Computed values

With r2SCAN meta-GGA, we obtain for Nb<sub>3</sub>B<sub>4</sub> [Immm, #71] a shear modulus of elasticity of 214 GPa and an E-modulus of 513 GPa.
Calculations on W<sub>8</sub>Al<sub>7</sub>FeO<sub>32</sub> [Cm, #8] with r2SCAN+U yield a shear modulus of elasticity of 145 GPa and an E-modulus of 367 GPa.
Calculations on MgTe [Fm-3m] with r2SCAN+rVV10 yield a shear modulus of elasticity of 35 GPa and an E-modulus of 86 GPa.
Calculations on Zr<sub>4</sub>CaSe<sub>8</sub> [R-3m, #166] with r2SCAN+rVV10 yield a shear modulus of elasticity of 30 GPa and an E-modulus of 73 GPa.
Calculations on Zn<sub>2</sub>NBr [Pnma, #62] with r2SCAN+rVV10 yield a shear modulus of elasticity of 25 GPa and an E-modulus of 66 GPa.
With r2SCAN meta-GGA, we obtain for epsilon-Cu3Sb [Pmmn] a shear modulus of elasticity of 26 GPa and an E-modulus of 71 GPa.
Calculations on SrRuO3 [Pnma] with r2SCAN meta-GGA yield a shear modulus of elasticity of 78 GPa and an E-modulus of 205 GPa. Experiment gives SrRuO3 (Pnma) a shear modulus of 60.1 GPa (sound velocities) and a Young's modulus of 161 GPa (sound velocities).
With r2SCAN+U, we obtain for V<sub>2</sub>FeAgO<sub>7</sub> [P-1, #2] a shear modulus of elasticity of 37 GPa and an E-modulus of 97 GPa.